First-principles data

Q: What does PET-OMat-S (machine-learned potential) give for the KMgSb(100) surface (P4/nmm, No. 129) (9.7 Å thick film)?
A: The surface energy is 0.39 J/m².

Q: What does DFT (LDA) give for a Ba-for-La substitution (Ba_La) in LaVGe₃ (P6₃/mmc, No. 194) (1 in every 6 substituted) (remark: doubtful: it includes the strain energy of another functional's geometry)?
A: The substitution energy is 1.12 eV.

Q: What does revPBE give for an atomically thin sheet of WMo₂S₂Se₄?
A: The ionization potential is 5.32 eV.

Task: estimate the revPBE result for the ZrTiCoSi₂(100) surface (I4̄m2, No. 119) (7.5 Å thick film).
Answer: net moment 0.16 μB per atom

Experiment gives Nb2N (P-31m) a = 5.267, c = 4.988 Å (β). Experiment gives Nb2N (hexagonal, P63/mmc) a density of 8.31 g/cm³ (theoretical (X-ray) density).
Task: estimate the DFT-PBEsol result for β-niobium subnitride.
Answer: lattice constant a 5.259 Å, lattice constant c 4.950 Å, density 8.397 g/cm³, mean distance to the nearest neighbour 2.145 Å and mean distance from Nb to its 3 nearest neighbours 2.147 Å

Q: What does DFT-PBEsol give for a neutral Cu interstitial defect (Cuᵢ) in ordered Sn₀.₁₂₅Si₀.₈₇₅ (Cmm2, No. 35) (Sn-rich limit, 24-atom supercell)?
A: The defect formation energy is 1.03 eV.

Experimentally, HgTe (F-43m) has an ionisation energy of 5.5 eV (photoelectric threshold).
Q: What does DFT-PBE give for the cinnabar mercuric telluride(101̄0) surface (14.9 Å thick film)?
A: The ionization potential is 5.15 eV.

Task: estimate the DFT-r2SCAN result for the (100) surface of CdZnF4 (Cmmm) (13.9 Å film).
Answer: electron affinity 5.57 eV

Task: estimate the vdW-DF2 result for an atomically thin sheet of chromium(III) bromide (CrBr₃) (R3̄, No. 148) (layer number N = 1).
Answer: electron affinity 5.17 eV

Task: estimate the DFT-r2SCAN result for a neutral Li interstitial in wurtzite ZnS (P63mc) (36-atom cell).
Answer: largest shift of a host atom 0.139 Å

Q: What does DFT-r2SCAN give for a neutral Si-on-Ge antisite in Pt4GeSi (Cmmm) (24-atom cell)?
A: The density of states within about 0.4 eV of the Fermi level is 0.252 states/eV per atom.

Task: estimate the HSE06@PBE result for an As-for-P substitution (As_P) (next to 4 Ga) in ordered Ga₀.₇₅Al₀.₂₅P (P4̄m2, No. 115) (1 in every 16 substituted).
Answer: calculated widest gap near the Fermi level 2.177 eV and calculated gap between filled and empty levels 2.177 eV

Q: What does DFT-PBE give for a (110) film of ZnSnSb2 (about 9 Å thick, with P for the outermost Sb)?
A: The ionization potential is 4.74 eV.

Q: What does DFT (LDA) give for the neutral Cs vacancy (V_Cs) (site 2 of 2) in Cs₂ZrBr₃I₃ (R3m, No. 160) (36-atom supercell, elemental reference states) (remark: doubtful: it includes the strain energy of another functional's geometry)?
A: The defect formation energy is 4.59 eV.

Task: estimate the PBE+D3(BJ) result for a Cd-for-Ga substitution (Cd_Ga) (site 2 of 2) in ordered In₀.₅Ga₀.₅S₀.₂₅Se₀.₇₅ (P3m1, No. 156) (1 in every 8 substituted) (remark: doubtful: the moment doesn't fit the electron count, so bands are partly filled on this k-mesh).
Answer: net spin moment of the cell 0.555 μB and largest spin moment on one atom 0.032 μB

Task: estimate the DFT-HSE06 result for the (100) surface of Na5ClBr4 (I4/mmm) (8.4 Å film).
Answer: electron affinity 2.07 eV

Experiment gives GeTe (R3m) an electron affinity of 4.2 eV (2e+20 carriers per cm³, from Al-Al2O3-GeTe junction, tunnelling).
Task: estimate the DFT-PBEsol result for the α-germanium monotelluride(112̄0) surface (8.3 Å thick film).
Answer: electron affinity 4.10 eV

Task: estimate the PBE+D3(BJ) result for a sheet of MoSeTe (P63mc) (1 layer) (remark: doubtful).
Answer: electron affinity 3.38 eV

Q: What does AM05 give for cubic sodium tetrathioantimonate?
A: The mean electronic relative permittivity is 4.735, the long-wavelength refractive index (mean over directions) is 2.176 and the birefringence (extraordinary less ordinary index) is 0.000.

Task: estimate the WC result for the Na3As-type trirubidium arsenide(0001) surface (5.4 Å thick film) (remark: doubtful: it includes the strain energy of another functional's geometry).
Answer: surface energy 0.30 J/m²

In experiments on bulk Ga2PAs (alloy, F-43m), the band gap is 2.0 eV (300 K).
Q: What does DFT (LDA) give for the (11-20) surface of CuPt-ordered Ga2PAs (R3m) (4.0 Å film)?
A: The calculated band gap is 1.77 eV.

Q: What does DFT (LDA) give for a neutral Mo-on-Se antisite (Mo_Se) in MoSSe (P6̄m2, No. 187) (supercell size: 24 atoms) (remark: doubtful)?
A: The net spin moment of the cell is 1.992 μB and the largest spin moment on one atom is 1.609 μB.

Q: What does DFT-PBEsol give for a Cd-for-Ga substitution (Cd_Ga) in ScInGa₂O₆ (P3̄m1, No. 164) (1 in every 6 substituted)?
A: The lattice constant a is 3.351 Å, the lattice constant c is 11.96 Å, the mean distance from the doped site to its 5 nearest neighbours is 2.137 Å and the change in volume per atom is 3.125 %.

Q: What does revPBE+D3(BJ) give for P substituting for Sn in Sn3SiC4 (P-43m) (1 in 12) (remark: doubtful: it includes the strain energy of another functional's geometry)?
A: The substitution energy is 0.21 eV.

Task: estimate the MACE-MPA-0 (machine-learned potential) result for Bi substituting for Te (10-fold site) in K5Te3 (P-1) (1 in 12).
Answer: substitution energy 2.40 eV

Task: estimate the DFT-HSE06 result for a (10-10) film of ZnSe (about 10 Å thick, with S for the outermost Se).
Answer: calculated smallest direct gap 3.062 eV

Q: What does rVV10 give for an atomically thin sheet of SnBiSbSe₄ (R3m, No. 160) (layer number N = 1)?
A: The cleavage energy is 0.41 J/m².

Q: What does DFT-PBEsol give for AgCuCl₂ (P3m1, No. 156)?
A: The calculated band gap is 0.31 eV.

Q: What does SevenNet-l3i5 (machine-learned potential) give for a neutral Rh vacancy in RhO2 (P42/mnm) (24-atom cell, O-rich)?
A: The defect formation energy is 3.15 eV.

Q: What does PBE+D3(BJ) give for a neutral Mo vacancy in WMoS4 (P-6m2) (under +2% of biaxial strain in the (0001) plane, 24-atom cell) (remark: doubtful: the moment doesn't fit the electron count, so bands are partly filled on this k-mesh)?
A: The net spin moment of the cell is 1.81 μB and the largest spin moment on one atom is 0.259 μB.

Q: What does vdW-DF-cx give for an atomically thin sheet of Zr₂WTiSe₈ (P2/m, No. 10) (2-layer)?
A: The density of states within about 0.2 eV of the Fermi level is 0.542 states/eV per atom.

Q: What does PET-OMat-S (machine-learned potential) give for the orthorhombic iron disulphide(001) surface (6.8 Å thick film)?
A: The surface energy is 1.23 J/m².